Simulation summary

DFT (PBEsol) gives the neutral point defect V_{Cu} (next to 4 Co, 6 Cu and 2 Pt) in Co2Cu5Pt in Cmmm (32 atoms per supercell) a DOS within ~0.4 eV of EF of 0.943 states/eV per atom, a spin polarization ratio near the Fermi energy of -65.19 % and a largest on-site spin moment of 1.694 μB.
DFT (r2SCAN) gives the (110) surface of Fe2CoPt2Ni in P4mm (7.5 Å film) a computed electronic band gap of 0.00 eV.
DFT (PBEsol) gives the point defect Nb_{Ga} in indium gallium zinc oxide in R3m (1 out of 4) (remark: doubtful) a net μ_spin per cell of 0.306 μB and a largest on-site spin moment of 0.165 μB.
DFT (r2SCAN) gives Nb3MoCo8 in P3m1 a lattice constant a of 4.771 Å and a c lattice constant of 7.828 Å.
hybrid DFT (HSE06) predicts that CsKS (100) in P4/nmm (thickness t = 12.6 Å) has an E_surf of 0.23 J/m².
HSE12s predicts that the point defect Hf_{Ti} in Al2TiV in P4/mmm (1 out of 9) has a DOS within ~0.4 eV of EF of 0.431 states/eV per atom.
In the lab, undoped SrTiO3 (perovskite, I4/mcm) shows a band gap of 3.26 eV (single crystal, 3 K, optical absorption). r2SCAN+rVV10 gives Bi substituting for Sr in tetragonal SrTiO3 in I4/mcm (25% Bi) a computed largest energy gap near the Fermi level of 2.780 eV and a computed occupied-unoccupied gap of 0.000 eV.
hybrid DFT (HSE06) gives F3Ir2O2 (001) in C2/c (thickness t = 13.6 Å) a work function φ of 6.16 eV.
DFT (r2SCAN) gives AuInSn2 (11-20) in R3m (thickness t = 8.7 Å) a ⟨dNN⟩ of 2.833 Å, an extent of the slab's atomic coordinates along the surface normal of 6.834 Å and a shortest interatomic distance d_min of 2.785 Å.
PET-MAD-S 1.6 (machine-learned potential) gives Ge2IrPt in P21/m (remark: without LO-TO splitting) a highest phonon wavenumber at q = 0 (without LO–TO splitting) of 252 cm⁻¹.
DFT (r2SCAN) predicts that Al substituting for Zn in Zn2Cr3O8 in C2/m (1 in 4) has a DOS within ~0.4 eV of EF of 0.283 states/eV per atom, a spin polarization ratio near the Fermi energy of 100 %, a net μ_spin per cell of 13 μB and a largest on-site spin moment of 2.041 μB.
PBEsol+SOC predicts that N substituting for O (site 4 of 4) in GdBiO3 in Cm (16.7% N) has a net μ_spin per cell of 14.9 μB, a largest on-site spin moment of 6.736 μB and a maximum magnitude of the site-projected orbital moment of 0.019 μB.
r2SCAN+rVV10 predicts that the point defect Bi_{Se} (site 2 of 3) in HfPt2S3Se3 in P3m1 (1 out of 12) (remark: doubtful: the moment doesn't fit the electron count, so bands are partly filled on this k-mesh) has a net μ_spin per cell of 0.778 μB and a largest on-site spin moment of 0.235 μB.
HISS gives a two-dimensional crystal of Hf2PtS3Se3 in Cm (layer count 1) a valence band maximum below the vacuum level of 6.50 eV.
hybrid DFT (HSE06) gives Bi substituting for Te (site 2 of 2) in CaAl2Te4 in Cccm (1 in 16) (remark: doubtful) a computed largest energy gap near the Fermi level of 0.761 eV.
DFT (r2SCAN) predicts that a neutral Te vacancy in a sheet of RhTeBr (36-atom cell) (remark: doubtful: the moment doesn't fit the electron count, so bands are partly filled on this k-mesh) has a computed occupied-unoccupied gap of 0.000 eV.